DFT results

Within r²SCAN, the (100) surface of Al2AsP (P-4m2) is found to have a surface energy σ of 0.9 J/m^2. The neutral hafnium vacancy (V_{Hf}) in HfTa₂Nb₂W₁₂Os₂ (C2/m) (Hf-rich growth conditions) was studied in r²SCAN, where its formation energy equals 2.8 eV. Within r²SCAN, Rh₂HfSn (I4/mmm) is found to have a volume per atom of 17 Å³/atom. Within r²SCAN, Ti₂CdN (C2/m) is found to have a shear modulus G of 86 GPa and an elastic modulus of 213 GPa. Na₂HgF₄ (Fd-3m) was studied in r²SCAN, where its r2SCAN electronic dielectric constant equals 2.24. Interstitial H in NbTeSeI2 (P1) was studied in r2SCAN+rVV10, against HSE06's band edges, where its donor ionisation energy (EC − ED) equals 1.31 eV, its acceptor ionization energy equals 0.67 eV, its trap depth of the deepest defect level, relative to the nearest band edge equals 0.67 eV and its H⁺ interstitial formation energy at the top of the valence band (chemical potential from H₂ gas) equals 1.33 eV. copper metagermanate (I4₁/amd) was studied in r2SCAN+U+rVV10, where its E_form equals -1.4 eV per atom. Cs₃SeS₄ (C2/m) was studied in r2SCAN+rVV10, where its net spin moment equals 0.0 μB per atom. Within r²SCAN, TiCoB₃ (101) (Cmcm) (spin-unpolarized) is found to have a workfunction of 4.5 eV. W₂₈Mo₃N₄₈ (P31m) was studied in r²SCAN (remark: the magnetic order is undecided), where its largest local moment equals 0.11 Bohr magnetons, its saturation magnetization equals 0.02 T, its absolute DOS spin polarization at EF equals 34 % and its min(E_non-FM) − EFM equals 2 meV per magnetic atom. Within r²SCAN, KTeOF5 (P4/nmm) is found to have a net spin moment of 0.0 μB per atom. Ti₆Sn₄W₃MoO₃₂ (P1) was studied in HSE, where its calculated minimum vertical gap between the valence and conduction bands equals 3.59 eV and its calculated band gap including spin-orbit coupling equals 3.51 eV. Within r²SCAN, the (121) surface of YScO3 (Pnma) is found to have an ionization energy of 6.4 eV. NaAgBeSiS₄ (111) (C222₁) was studied in r²SCAN (remark: may be polar), where its surface energy σ equals 0.3 J/m^2. Within r2SCAN+rVV10, LuAlS₃ (P-3m1) is found to have a calculated electronic band gap of 1.8 eV. Mn₃CoAs₃ (Pnma) was studied in r²SCAN, where its ρ_calc equals 6.68 g/cc, its signed distance to the hull of all other phases (positive above) equals 94 meV per atom, its cohesive energy Ec equals 3.59 eV per atom and its total DOS at the Fermi energy equals 0.44 per eV per atom. Within r²SCAN, Y2SiO5 (P21/c) is found to have a volume per atom of 12 Å³/atom. When Y2SiO5 (C2/c) is measured, the volume is 13.32 Å³/atom (diffraction). Within HSE, Li₆Cu₄Be₅TiSn₄S₂₀ (I-4) is found to have a ρ_calc of 3.30 g/cc. Within HSEsol, Mg₁₃ZnGe₁₄Sb₂₇P (P1) is found to have an E_form of -0.1 eV per atom. Tb₃Pd₃Ga₈ (010) (Cmcm) was studied in RPBE, where its adsorption energy of atomic hydrogen at the GGA-RPBE level equals -0.06 eV. Within r²SCAN, ScMg₂ (P4/nmm) (remark: the magnetic order is undecided) is found to have a largest local moment of 0.30 Bohr magnetons, a saturation magnetization of 0.07 T, an absolute DOS spin polarization at EF of 27 % and a min(E_non-FM) − EFM of 0.0 meV per magnetic atom. TiNbRh₂ (213) (I4/mmm) was studied in r²SCAN, where its workfunction equals 4.0 eV. Within r2SCAN+D4, HfZr₂Se₆ (P-3m1) is found to have a net spin moment of 0.0 μB per atom. Within LDA, Li₄Sn (I4/m) is found to have an E_form of -0.4 eV per atom. Y₇Ga₁₆Sb (213) (Amm2) was studied in r²SCAN, where its surface energy σ equals 1.1 J/m^2. Within r²SCAN, Ba₅Ge₄S₃ (P2₁/m) is found to have a volume per atom of 33 Å³/atom. Within r2SCAN+rVV10, CsSn₂Br₅ (102) (I4/mcm) is found to have an ionization energy of 6.2 eV. Within r²SCAN, Zr3Ru2OsB3 (Amm2) is found to have a net spin moment of 0.0 μB per atom. Sc4Bi3Sb (Pm-3m) was studied in r2SCAN+rVV10, where its net spin moment equals 0.0 μB per atom. Within r2SCAN+rVV10, MgInAsTe (P3m1) is found to have a shear modulus G of 19 GPa and an elastic modulus of 51 GPa. Sc₃Zr₄N₈ (111) (C2/m) was studied in r²SCAN, where its surface energy σ equals 1.5 J/m^2. Ca₂PaN₃ (C2/c) was studied in r²SCAN, where its E_form equals -1.7 eV per atom.